First-principles data

H4Hg2As2BrCl (Pmm2) by HSE06+D3(BJ) => calculated band gap Eg 2.97 eV
Sr3GeH2 (Cmcm, No. 63), lattice parameters set to Sr3PbH2 values by ωB97X => calculated band gap Eg 3.98 eV
TaIr5 (C2/m, No. 12) by DFT-LDA => calculated band gap Eg 0.00 eV
pyrite-type PdSe2, uniaxial [010] strain of -1% by HSE06 hybrid DFT => calculated band gap Eg 0.00 eV [expt.: unstrained PdSe2 (layered pentagonal, Pbca): band gap 0.5 eV (optical transmission and reflection)]
CuZnAlO3 (P3m1, No. 156) by rev-vdW-DF2 => calculated band gap Eg 0.00 eV
C14H4Te12 (P-1, No. 2) by HSE06+D3(BJ) => calculated band gap Eg 0.87 eV
CrAsSe (Pca2_1, No. 29), all spins aligned parallel by DFT (PBEsol) => calculated band gap Eg 0.72 eV
HoSH (P-6m2, No. 187) by DFT-LDA => calculated band gap Eg 0.00 eV
SbGaCl6 (R-3) by DD-r2SCANH => calculated band gap Eg 3.42 eV
Ni3Te4 (R-3m), at 15 GPa by r2SCAN-L => calculated band gap Eg 0.00 eV
Sc2SeTe2 (R3m, No. 160), (0001) in-plane biaxial strain of -2.4% by rev-vdW-DF2 => calculated band gap Eg 0.00 eV
NiV2O6 (Cmmm, No. 65), lattice parameters set to NiTa2O6 values by PBEsol+DMFT => calculated band gap Eg 1.33 eV
CaCu2O3 (Pmmn, No. 59), uniaxial [100] strain of +3% by DFT-LDA => calculated band gap Eg 0.00 eV
Sr4Pd8Bi3Sb (Fmm2), +3% biaxial strain in the (010) plane, other dimensions held by HSE06 hybrid DFT => calculated band gap Eg 0.00 eV
FrRbK2Cl4 (P2/m, No. 10) by HSE06 hybrid DFT => calculated band gap Eg 5.95 eV
ceria (CeO2) (Fm-3m, No. 225) by r2SCAN meta-GGA => calculated band gap Eg 2.16 eV [expt.: band gap 3.2 eV (bulk)]
HgCdTe2 (R3m, No. 160) by r2SCAN meta-GGA (remark: doubtful: the gap is so narrow that the bands may be crossed or inverted) => calculated band gap Eg 0.14 eV
Ni2Ag2Cu3Al3 (Cm, No. 8), under 12 GPa pressure by DFT-LDA => calculated band gap Eg 0.00 eV
C10H8As3O6Ta (C2, No. 5) by HSE06+D3 => calculated band gap Eg 2.72 eV
Hf3Si3N8 (R3), +1.5% biaxial strain in the (0001) plane by HSE06@PBE => calculated band gap Eg 4.01 eV
CsRbPdC2 (P3m1, No. 156) by HISS+SOC => calculated band gap Eg 2.86 eV
LaIrAs (I41md) by optB88-vdW => calculated band gap Eg 0.00 eV [expt.: band gap 0 eV (a metal, no gap)]
MgHgSi2As4 (C2, No. 5) by HSE06 hybrid DFT => calculated band gap Eg 1.52 eV
NaCdF3 (R3c, No. 161) by TASK => calculated band gap Eg 5.98 eV